DFT results

With PBE, we obtain for Hf<sub>2</sub>SnSiO<sub>8</sub> (Pm) (remark: doubtful: it includes the strain energy of another functional's geometry) an energy of mixing from HfSnO4 and HfSiO4 in the Pmn21 structure of 19.92 meV/atom.

With PBE+D3(BJ), we obtain for a two-dimensional (2D) nanosheet of ZrTiN<sub>2</sub>I<sub>2</sub> (Pmm2) (1 layer thick) (remark: doubtful) an ionization energy of 5.5 eV.

With LDA, we obtain for Fe incorporated on the Mo sublattice (FeMo) in WMoS<sub>3</sub>Se (P3m1) (1 of 4 replaced) (remark: doubtful: it includes the strain energy of another functional's geometry) a substitution energy of 2.5 eV.

With HSE06@PBE, we obtain for Hf incorporated on the Zr sublattice (HfZr) in ZrO<sub>2</sub> (Pnma) (1 of 8 replaced) a computed widest gap near the Fermi level of 6.188 eV and a computed gap between filled and empty levels of 6.188 eV. When undoped ZrO2 (phase not stated) is measured, the band gap is 5.8 eV (indirect).

Calculations on Ta<sub>2</sub>NbSi<sub>9</sub>C<sub>12</sub> (P31m) with SevenNet-l3i5 (machine-learned potential) yield a volume of 11 Å³/atom.

Calculations on a (11-20)-oriented film of CoAg (ca. 8 Å thick, outermost silver exchanged for palladium) with RPBE yield a density of states within about 0.2 eV of the Fermi level of 1.057 states/eV per atom, a spin polarisation near the Fermi level of -76.44 % and a largest spin moment on one atom of 1.934 μB.

Calculations on SrCaTi<sub>2</sub>O<sub>6</sub> (Fm-3m) with r2SCAN0 (remark: doubtful: it includes the strain energy of another functional's geometry) yield an energy of mixing from SrTiO3 and CaTiO3 in the Pm-3m structure of 2.661 meV/atom.

Calculations on the (010) face of HfZrNbN<sub>3</sub> (Imm2) (slab thickness = 6.8 Å) with PBE yield a surface energy of 1.4 J/m2.

Calculations on a neutral missing Ga atom (VGa) (3-fold site) in RuGa<sub>3</sub> (P4<sub>2</sub>/mnm) (supercell size: 32 atoms, chemical potential limit: Ru-rich) with PET-MAD-S 1.6 (machine-learned potential) yield a formation energy of 1.7 eV.

With rVV10, we obtain for the (100) face of HfSi<sub>2</sub> (Fddd) (slab thickness = 6.3 Å) (remark: doubtful: it includes the strain energy of another functional's geometry) a surface energy of 2.1 J/m2.

Calculations on a neutral Cr vacancy in FeCr2S4 (Fd-3m) (28-atom cell) with PBEsol yield a mean outward shift of the defect site's first shell of neighbours of 0.107 Å and a largest shift of a host atom of 0.157 Å.

Calculations on the (11-20) surface of CdZn4S5 (R3m) (3.8 Å film) with PBEsol yield an electron affinity of 3.4 eV.

Calculations on a (110)-oriented film of NaLiGaH<sub>2</sub> (thickness: approx. 8 Å, indexing: ordered cell, substitution: K for outermost Na) with PBE yield a height between the outermost atoms of 7.955 Å and a distance from a replaced site to the nearest atom of the rest of the film of 2.499 Å.

With PBE+D3(BJ), we obtain for a neutral missing S atom (VS) (site 2 of 3) in Mo<sub>2</sub>S<sub>3</sub>Se (P3m1) (supercell of 24 atoms) a mean outward shift of the defect site's first shell of neighbours of -0.025 Å and a largest shift of a host atom of 0.038 Å.

With LDA, we obtain for the (010) face of TaVO<sub>5</sub> (P2<sub>1</sub>/m) (slab thickness = 3.7 Å) (remark: doubtful: it includes the strain energy of another functional's geometry) a surface energy of 0.7 J/m2.

With PBE, we obtain for the (100) face of Co<sub>2</sub>NiSi<sub>6</sub> (I4/mmm) (slab thickness = 5.7 Å) a density of states within about 0.2 eV of the Fermi level of 0.491 states/eV per atom.

Calculations on tetradymite-type Bi<sub>2</sub>Te<sub>2</sub>Se (R-3m) with PBE+D3(BJ) yield a formation energy of -0.3 eV/atom. When it is measured, the formation enthalpy is -101.6 kJ/mol (powder, 298 K, EMF of concentration cells).

With PBE, we obtain for InGa<sub>3</sub>N<sub>4</sub> (Pm) a computed widest gap near the Fermi level of 0.849 eV and a computed gap between filled and empty levels of 0.849 eV. Experimentally, In0.25Ga0.75N (alloy, wurtzite, P63mc) has a band gap of 2.71 eV (film, spectroscopic ellipsometry).

With PBE, we obtain for the (0001) surface of Sr3CrN3 (P63/m) (13.1 Å film) (remark: doubtful) a mean distance to the nearest neighbour of 2.123 Å, a distance between the film's outermost nuclei of 10.48 Å and a shortest distance between two atoms of 1.727 Å.

With PBEsol+D3(BJ), we obtain for a two-dimensional (2D) nanosheet of BiSbTe<sub>3</sub> (R3m) (1 layer thick) (remark: doubtful: it includes the strain energy of another functional's geometry) a cleavage energy of 0.7 J/m2.

Calculations on InHCl<sub>2</sub> (P4/mmm) with PBEsol yield a volume of 25 Å³/atom.

With PBEsol, we obtain for InAlGa2As2Sb2 (Pm, no. 6) an energy of mixing from InGa3As2Sb2 and InAl3As2Sb2 in the Pm structure of 2.414 meV/atom.

Calculations on the (11-20) face of Mg<sub>3</sub>STe<sub>2</sub> (P-3m1) (slab thickness = 8.0 Å) with PBEsol yield an electron affinity of 3.8 eV.

Calculations on a neutral H interstitial in MgZnAl4O8 (F-43m) (28-atom cell) with HSE06@PBE yield a computed gap between filled and empty levels of 2.387 eV, a net spin moment of the cell of 1 μB and a largest spin moment on one atom of 0.212 μB.